δ′-Ti2N in I4_1/amd, tetragonal by DFT (r2SCAN) → lattice constant a 4.129 Å, lattice constant c 8.850 Å; vs measured: a = 4.149, c = 8.786 Å (powder neutron diffraction)
trigonal scandium silver selenide (ScAgSe2) in P-3m1, trigonal, Zn replacing Ag, 1 of 9 replaced by DFT (r2SCAN) → lattice constant a 3.895 Å, lattice constant c 6.582 Å, mean distance from the doped site to its 6 nearest neighbours 2.793 Å, change in volume per atom -0.893 %
SrTa4O11 in P6322, Cd substituting for Ta (site 2 of 2), 1 in 8 by DFT (r2SCAN) → lattice constant a 6.352 Å, lattice constant c 12.33 Å, mean distance from the doped site to its 6 nearest neighbours 2.142 Å, change in volume per atom 1.644 %
D03 Fe3Ga, Sc replacing Fe (next to 8 Fe), 1 of 24 replaced by DFT (r2SCAN) → lattice constant a 5.844 Å, mean distance from the doped site to its 8 nearest neighbours 2.641 Å, change in volume per atom 2.554 %
trigonal TiPtSe3Te in P3m1, trigonal by r2SCAN+D3(BJ) → lattice constant a 3.727 Å, lattice constant c 11.45 Å
hexagonal Mg3BN3 in P6_3/mmc, hexagonal, Nb replacing Mg (3-fold site), 1 of 24 replaced by DFT (r2SCAN) → lattice constant a 3.571 Å, lattice constant c 15.74 Å, mean distance from the doped site to its 3 nearest neighbours 2.086 Å, change in volume per atom 0.387 %
orthorhombic Sr-In compound Sr5In3 in Fmmm, orthorhombic, Ba replacing Sr (8-fold site), 1 of 20 replaced by DFT (r2SCAN) → lattice constant a 12.47 Å, lattice constant b 12.47 Å, lattice constant c 16.50 Å, mean distance from the doped site to its 8 nearest neighbours 3.793 Å, change in volume per atom 0.839 %
monoclinic Ag-Cu-Au compound Ag10Cu3Au in Pm, monoclinic by DFT-PBEsol (remark: doubtful: the k-mesh, or the interpolation on it, may be too coarse) → lattice constant a 4.885 Å, lattice constant b 2.820 Å
B1 YN, Lu replacing Y, 1 of 16 replaced by DFT (r2SCAN) → lattice constant a 4.888 Å, mean distance from the doped site to its 6 nearest neighbours 2.419 Å, change in volume per atom -0.532 %
hexagonal Ni-Al compound Ni5Al in P-62m, hexagonal by DFT (r2SCAN) → lattice constant a 4.313 Å, lattice constant c 4.035 Å, density 8.187 g/cm³, mean distance to the nearest neighbour 2.465 Å, shortest distance between two atoms 2.455 Å
monoclinic lanthanum yttrium lutetium oxide (La2YLuO6) in P2_1/c, monoclinic, Mg replacing Lu, 1 of 4 replaced by DFT (r2SCAN) → lattice constant a 5.819 Å, lattice constant b 6.024 Å, lattice constant c 10.20 Å, mean distance from the doped site to its 6 nearest neighbours 2.158 Å, change in volume per atom -1.506 %
cubic rubidium vanadium manganese fluoride (Rb2VMnF6) in Fm-3m, cubic by DFT (r2SCAN) → lattice constant a 8.402 Å
rhombohedral ordered In0.25Ga0.75S in R3m, rhombohedral by r2SCAN+D3(BJ) → lattice constant a 3.653 Å, lattice constant c 47.21 Å
TiCoSi in P31m, Rh substituting for Ti, 1 in 9 by DFT (r2SCAN) → lattice constant a 5.979 Å, lattice constant c 3.678 Å, mean distance from the doped site to its 15 nearest neighbours 2.776 Å, change in volume per atom -0.866 %
tetragonal Mo-Pd-Al compound MoPd6Al in P4/mmm, tetragonal by DFT-PBEsol → lattice constant a 3.857 Å, lattice constant c 7.756 Å
tetragonal Ti-Ta-Co compound TiTa3Co8 in P-4m2, tetragonal, Sc replacing Ta (next to 12 Co and 4 Ta), 1 of 6 replaced by DFT (r2SCAN) → lattice constant a 4.771 Å, lattice constant c 6.739 Å, mean distance from the doped site to its 16 nearest neighbours 2.850 Å, change in volume per atom 0.532 %
Mg2Pd3Sn2 in R3m by DFT (r2SCAN) → lattice constant a 4.514 Å, lattice constant c 21.90 Å, density 7.801 g/cm³, mean distance to the nearest neighbour 2.725 Å, shortest distance between two atoms 2.700 Å
B11 TiAg, Sc replacing Ti, 1 of 16 replaced by DFT (r2SCAN) → lattice constant a 2.906 Å, lattice constant c 8.209 Å, mean distance from the doped site to its 12 nearest neighbours 2.921 Å, change in volume per atom 1.104 %
Ca2B2SiO7 in P-421m, Sr substituting for Ca, 1 in 8 by hybrid DFT (HSE06) → lattice constant a 7.112 Å, lattice constant c 4.854 Å, mean distance from the doped site to its 8 nearest neighbours 2.503 Å, change in volume per atom 1.218 %
CsAlTe2 in I4/mcm by DFT (r2SCAN) → lattice constant a 9.224 Å, lattice constant c 7.155 Å
cubic Ti-Ga compound Ti3Ga in Pm-3n, cubic, Ge replacing Ga, 1 of 8 replaced by DFT (r2SCAN) → lattice constant a 5.053 Å, mean distance from the doped site to its 12 nearest neighbours 2.816 Å, change in volume per atom -0.136 %
ZrSnS2Se2 in P3m1 by r2SCAN+D3(BJ) → lattice constant a 3.735 Å, lattice constant c 12.08 Å
rhombohedral AcZnPO in R-3m, rhombohedral, Lu replacing Ac, 1 of 8 replaced by DFT (r2SCAN) → lattice constant a 4.086 Å, lattice constant c 32.27 Å, mean distance from the doped site to its 4 nearest neighbours 2.202 Å, change in volume per atom -2.364 %
rhombohedral scandium sulfide (Sc3S2) in R-3m, rhombohedral by DFT (r2SCAN) → lattice constant a 3.593 Å, lattice constant c 26.29 Å